{"compound": "cubic PbTiO3", "method": "RPBE", "volume [Å³ per atom]": 13, "measured": "PbTiO3 (P4mm): volume = 12.67 Å³/atom (158 K, diffraction)"}
{"compound": "InGaTe2", "space_group": "I222", "system": "+1% biaxial strain in the (010) plane", "method": "MACE-MPA-0 (machine-learned potential)", "volume [Å³ per atom]": 32}
{"compound": "Sb4SeTe5", "space_group": "P1", "system": "+1% biaxial strain in the (010) plane, other dimensions held", "method": "DFT-HSE06", "theoretical smallest direct gap [eV]": 0.428}
{"compound": "MnCdCl4", "system": "two-dimensional crystal, on the lattice of MgCdCl4", "method": "LDA+U", "largest spin moment on one atom [μB]": 4.602}
{"compound": "FeB", "space_group": "Pnma", "system": "-1% biaxial strain in the (001) plane", "method": "DFT-PBEsol", "lattice constant a [Å]": 5.262, "lattice constant b [Å]": 2.911, "lattice constant c [Å]": 3.991, "density [g/cm³]": 7.241, "mean distance to the nearest neighbour [Å]": 1.942, "shortest distance from B to its first shell of neighbours [Å]": 1.785, "measured": "FeB (Pnma): a = 5.501, b = 2.948, c = 4.06 Å (powder X-ray diffraction, on the paper's own axes); unstrained FeB (Pnma): density = 6.75 g/cm³"}
{"compound": "IrAg3", "space_group": "Pmm2", "system": "on the lattice of CoAg3", "method": "DFT-r2SCAN", "density of states within about 0.2 eV of the Fermi level [states/eV per atom]": 0.697}
{"compound": "SnGeSe4", "space_group": "I-4", "system": "+0.75% biaxial strain in the (001) plane", "method": "DFT-PBE", "hole mass (harmonic mean over directions) [m_e]": 0.508, "energy relative to the unstrained cell [meV/atom]": 0.077, "mean in-plane stress, positive in tension [GPa]": 0.076}
{"compound": "Ti3Fe6Sn2C", "space_group": "P-3m1", "method": "DFT-PBEsol", "lattice constant a [Å]": 4.116, "lattice constant c [Å]": 9.901, "density [g/cm³]": 8.325, "mean distance to the nearest neighbour [Å]": 2.291}
{"compound": "L12 Ag3In", "method": "DFT-PBEsol", "density of states within about 0.2 eV of the Fermi level [states/eV per atom]": 0.291}
{"compound": "bct Sn", "space_group": "I4/mmm", "method": "WC+SOC", "density of states within about 0.2 eV of the Fermi level [states/eV per atom]": 0.538, "mean Fermi velocity [10⁵ m/s]": 15.07}
{"compound": "NdGaO3", "space_group": "Pm-3m", "method": "DFT-PBE", "density of states within about 0.2 eV of the Fermi level [states/eV per atom]": 1.436, "spin polarisation near the Fermi level [%]": 100, "largest spin moment on one atom [μB]": 2.881, "measured": "NdGaO3 (Pnma): ordered moment = 1.1 μB (for Nd, roughly, below about 1 K, by neutron diffraction, on a powder)"}
{"compound": "Li2BiNbO6", "space_group": "R3", "method": "SevenNet-0 (machine-learned potential)", "elastic constant C44 [GPa]": 56.80, "Poisson's ratio (Hill average)": 0.238, "longitudinal speed of sound in a polycrystal [km/s]": 5.060, "transverse speed of sound in a polycrystal [km/s]": 2.968, "elastic Debye temperature [K]": 432.9}